Computed values

Al$_6$Cu$_3$Rh in P3m1 was studied in HSE06 hybrid DFT, where its calculated E$_{gap}$ equals 0.00 eV. Within M08-SO, PbTa2O6 in Pmma is found to have a calculated E$_{gap}$ of 6.69 eV. Sb$_4$S$_3$ in R$\bar{3}$m was studied in HSE06+D3(BJ), where its calculated E$_{gap}$ equals 0.00 eV. AlNaSe$_2$ in I$\bar{4}$2d was studied in MN15-L, where its calculated E$_{gap}$ equals 3.50 eV. Sr$_3$Al$_3$Ge$_2$TaO$_{14}$ in P321 (fixed Sr$_3$Ga$_3$Ge$_2$TaO$_{14}$ cell) was studied in HSE06 hybrid DFT, where its calculated E$_{gap}$ equals 5.70 eV. Within HSE06 hybrid DFT, Al$_4$NiYGe$_2$ in R$\bar{3}$m is found to have a calculated E$_{gap}$ of 0.00 eV. SnAl$_2$I$_6$ in R3 was studied in rev-vdW-DF2, where its calculated E$_{gap}$ equals 2.01 eV. Within DD-r2SCANH, C$_{22}$F$_{14}$ in C2/m (at 2 GPa) is found to have a calculated E$_{gap}$ of 3.98 eV. In experiments on C22F14 (P21/c), the band gap is 2.5 eV (film, 10 nm). Mg$_2$CaGe$_2$ in I4/mmm was studied in HSE06 hybrid DFT, where its calculated E$_{gap}$ equals 0.00 eV. herzenbergite (SnS) ((001) plane strained biaxially by +1.6%) was studied in LC-ωPBE, where its calculated E$_{gap}$ equals 5.51 eV. Experimentally, unstrained SnS (Pnma) has a band gap of 1.07 eV. Within HSE06 hybrid DFT, GaCsTe$_2$ in Ama2 is found to have a calculated E$_{gap}$ of 2.29 eV. Within HSE06 hybrid DFT, In2Al5As6Sb in R3m (-0.75% uniaxial strain along [1-100]) is found to have a calculated E$_{gap}$ of 0.33 eV. Al$_4$GaB$_3$N$_8$ in P3m1 was studied in evGW@r2SCAN, where its calculated E$_{gap}$ equals 2.65 eV. Mg4RhAu in Cmmm was studied in r2SCAN meta-GGA, where its calculated E$_{gap}$ equals 0.00 eV. RhIrMn$_3$Se$_8$ in Cm (at 4 GPa) was studied in rMS-RPBEl (remark: not the ground state), where its calculated E$_{gap}$ equals 0.00 eV. Within DD-RSH-CAM, Pb$_2$GeCl$_6$ in C2/m (fixed Pb$_2$GeBr$_6$ cell) is found to have a calculated E$_{gap}$ of 4.36 eV. CSe$_2$ in Cmce (at 2 GPa) was studied in HSE06+D3, where its calculated E$_{gap}$ equals 2.46 eV. In$_2$Ba$_3$O$_6$ in I4/mmm (uniaxial [100] strain of +0.75%) was studied in optB88-vdW, where its calculated E$_{gap}$ equals 0.96 eV. In the lab, unstrained In2Ba3O6 (tetragonal, I4/mmm) shows a band gap of 2.8 eV (powder). C13H17Br2N5O2Pt in P-1 (on the lattice of C13H17Cl2N5O2Pt) was studied in M05-2X, where its calculated E$_{gap}$ equals 5.82 eV. GaCo$_4$ in I4/m (-3.6% biaxial (001) strain at constant perpendicular cell length) was studied in HSE06 hybrid DFT, where its calculated E$_{gap}$ equals 0.00 eV. InCuTiCl6 in P312 (-0.75% biaxial strain in the (0001) plane) was studied in HSE06 hybrid DFT, where its calculated E$_{gap}$ equals 1.39 eV. Within optB88-vdW, Ni$_4$ZrHf$_2$Si$_4$ in Immm (uniaxial [001] strain of +2%) is found to have a calculated E$_{gap}$ of 0.00 eV. Within WC, Al$_3$Cu$_2$CoSc$_3$ in P$\bar{6}$2m is found to have a calculated E$_{gap}$ of 0.00 eV. ZnNiC$_4$N$_4$ in P4$_2$/mcm (at 3 GPa) was studied in HSE06 hybrid DFT, where its calculated E$_{gap}$ equals 5.29 eV. C$_{22}$H$_{24}$S$_2$ in P$\bar{1}$ (at 2 GPa) was studied in mBEEF, where its calculated E$_{gap}$ equals 2.78 eV. Pb3CdSeTe3 in Cm (at 6 GPa) was studied in HSE06 hybrid DFT, where its calculated E$_{gap}$ equals 0.57 eV. MgZn3STe3 in Amm2 (+2% uniaxial strain along [100]) was studied in TPSSh, where its calculated E$_{gap}$ equals 1.28 eV. Within r2SCAN+rVV10, Ti5Ge2Si3 in P2/m is found to have a calculated E$_{gap}$ of 0.00 eV. Within r2SCAN+SOC, ScPt6Cd in P4/mmm (on the lattice of ScPt6Zn) is found to have a calculated E$_{gap}$ of 0.00 eV. Within r2SCAN+D3(BJ), ScSiTe$_3$ in R$\bar{3}$ is found to have a calculated E$_{gap}$ of 0.91 eV. Hf2Co3Si4 in P-3m1 was studied in N12, where its calculated E$_{gap}$ equals 0.00 eV. Within mBJ, K2H2Te in C2/c is found to have a calculated E$_{gap}$ of 4.82 eV.